Calculations on Sn2Pb3Si3 (space group No. 38) with PBEsol yield a volume per atom of 30.7 Å³/atom. With WC, we obtain for MgPd2As (space group No. 225) a near-Fermi-level density of states (DOS, window half-width ≈ 0.2 eV) of 0.388 states/eV per atom, an avg. Fermi velocity vF of 5.719 10⁵ m/s, a VRH shear modulus G of 29.13 GPa, a VRH-averaged elastic modulus E of 80.88 GPa, an elastic stiffness constant C11 of 138.2 GPa and an elastic stiffness constant C12 of 111.7 GPa. Calculations on AuPt2 (space group No. 164) with PBEsol yield a B0 of 247 GPa. Calculations on FeCo2AlC (space group No. 123) (-2% equibiaxial strain in (100)) with HSE06 (remark: doubtful: the reference from which the result counts may be unsound; without LO-TO splitting) yield an ω_max(Γ) of 875 cm-1. With HSE06, we obtain for WGe2 (space group I4/mmm) (+1% uniaxial strain along [110]) a volume per atom of 15.0 Å³/atom. Calculations on orthorhombic lanthanum scandium oxide (space group No. 62) (+1.6% biaxial strain in (001), no Poisson relaxation) with SCAN+rVV10 yield a calculated minimum direct band gap of 4.561 eV. Experimentally, unstrained LaScO3 (Pnma) has a band gap of 6.0 eV (onset of optical conductivity). With GW (G0W0@LDA), we obtain for rock-salt SrSe (space group Fm-3m) a calculated bandgap of 3.20 eV. Experimentally, it has an optical gap of 3.73 eV (NaCl type, 300 K, absorption edge). With PBEsol+U, we obtain for SrVO2 (space group No. 12) a calculated bandgap of 1.53 eV. Calculations on GaAl3P3Sb (space group No. 8) (uniaxial strain ε = -1% along [010]) with r2SCAN (remark: without LO-TO splitting) yield an ω_max(Γ) of 424 cm-1. With SevenNet-0 (machine-learned potential), we obtain for CdGaSbTe (space group No. 160) a volume per atom of 33.4 Å³/atom. With PBEsol, we obtain for In3AlP2Sb2 (space group No. 8) a VRH shear modulus G of 27.49 GPa, a VRH-averaged elastic modulus E of 70.90 GPa, a Poisson's ratio (Voigt–Reuss–Hill average) of 0.289, a calculated Vickers hardness (empirical relation) of 4.151 GPa, a longitudinal wave velocity of the polycrystalline aggregate of 4.316 km s⁻¹ and a transverse sound velocity vt of the polycrystalline aggregate of 2.349 km s⁻¹. With r2SCAN, we obtain for Sr2OTe (space group No. 129) a volume per atom of 27.4 Å³/atom. Calculations on SnGe (space group No. 164) with HSE06 yield a near-Fermi-level density of states (DOS, window half-width ≈ 0.2 eV) of 0.139 states/eV per atom. With r2SCAN, we obtain for SnSi3CGe3 (space group No. 160) a lowest zone-center optical phonon frequency (negative if imaginary) of 63.29 cm-1. With LDA, we obtain for Sn2GeSi (space group No. 156) (+1.5% equibiaxial strain in (11-20)) a near-Fermi-level density of states (DOS, window half-width ≈ 0.2 eV) of 0.257 states/eV per atom and an avg. Fermi velocity vF of 4.543 10⁵ m/s. With r2SCAN, we obtain for CuZn3 (space group No. 139) an intrinsic resistivity at 300 K of 4.0 uOhm cm. With GW (G0W0@r²SCAN), we obtain for HfVI6 (space group C2/m) a calculated bandgap of 2.01 eV. With rigid-ion Morse (force field), we obtain for scrutinyite-type tin(IV) oxide (+1.6% equibiaxial strain in (001)) an E_strain of 6.964 meV per atom and a half-trace of the in-plane stress tensor (compression negative) of 5.716 GPa. Calculations on monteponite (cadmium monoxide) (with the lattice vectors of CaO) with WC+SOC yield a near-Fermi-level density of states (DOS, window half-width ≈ 0.2 eV) of 0.276 states/eV per atom and an avg. Fermi velocity vF of 2.233 10⁵ m/s. With SevenNet-0 (machine-learned potential), we obtain for SrLaSbS (space group No. 160) an elastic stiffness constant C44 of 25.59 GPa, a Poisson's ratio (Voigt–Reuss–Hill average) of 0.317, a longitudinal wave velocity of the polycrystalline aggregate of 3.854 km s⁻¹, a transverse sound velocity vt of the polycrystalline aggregate of 1.994 km s⁻¹ and an elastic-constant Debye temperature TD of 209.6 K. Calculations on CdZn3S2Se2 (space group No. 38) (with the lattice vectors of MgZn3S2Se2) with DD-RSH-CAM yield a calculated minimum direct band gap of 2.878 eV. Calculations on SrRuHgH6 (space group No. 160) with PBEsol+DMFT yield a largest persistent d-electron local moment in the paramagnet of 0.057 μB and a maximum instantaneous local moment of a d shell of 1.267 μB. With LDA, we obtain for B2 PdCu (space group Pm-3m) a volume per atom of 12.6 Å³/atom. As measured, it has a volume of 13.34 Å³/atom (diffraction). With HSE06, we obtain for indium metal (In) (space group No. 139) (uniaxial strain ε = -0.8% along [110]) a near-Fermi-level density of states (DOS, window half-width ≈ 0.2 eV) of 0.371 states/eV per atom and an avg. Fermi velocity vF of 17.97 10⁵ m/s. With PET-OMAD-S (machine-learned potential), we obtain for alpha-arsenic a VRH shear modulus G of 36.22 GPa, a VRH-averaged elastic modulus E of 88.46 GPa, an elastic stiffness constant C11 of 120.7 GPa, an elastic stiffness constant C12 of 45.92 GPa, an elastic stiffness constant C13 of 30.20 GPa and an elastic stiffness constant C33 of 58.82 GPa. Measurements on it find a Young's modulus of 75.8 GPa, a C11 of 123.6 GPa (α-As), a C12 of 30.3 GPa (trigonal, single crystal, 298 K), a C13 of 64.3 GPa (trigonal, single crystal, 298 K) and a C33 of 58.7 GPa (trigonal, single crystal, 298 K). Calculations on BaGa4Al3 (space group P4/mmm) with HSE06 yield a calculated bandgap of 0.00 eV. Calculations on RuPd3 (space group No. 221) with PBEsol yield an intrinsic resistivity at 300 K of 7.7 uOhm cm. With HSE06, we obtain for Ba4SiGeO8 (space group Pmn21) a calculated bandgap of 6.07 eV. With evGW0@r²SCAN, we obtain for cubic cadmium monosulfide (space group No. 216) a calculated bandgap of 2.12 eV. In experiments on it, the band gap is 2.41 eV (cubic). With r²SCAN+D3(BJ)-ATM, we obtain for Cs2AgBiCl6 double perovskite (space group Fm-3m) (remark: without LO-TO splitting) an ω_max(Γ) of 282 cm-1. In the lab, Cs2AgBiCl6 (Fm-3m) shows a highest zone-centre phonon of 282 cm⁻¹ (powder, Raman). With r2SCAN, we obtain for Ga2AlAsSb2 (space group No. 156) (remark: without LO-TO splitting) an ω_max(Γ) of 358 cm-1. With PET-MAD-S 1.6 (machine-learned potential), we obtain for Mg2PbHg3Se3Te3 (space group No. 8) a B0 of 35 GPa.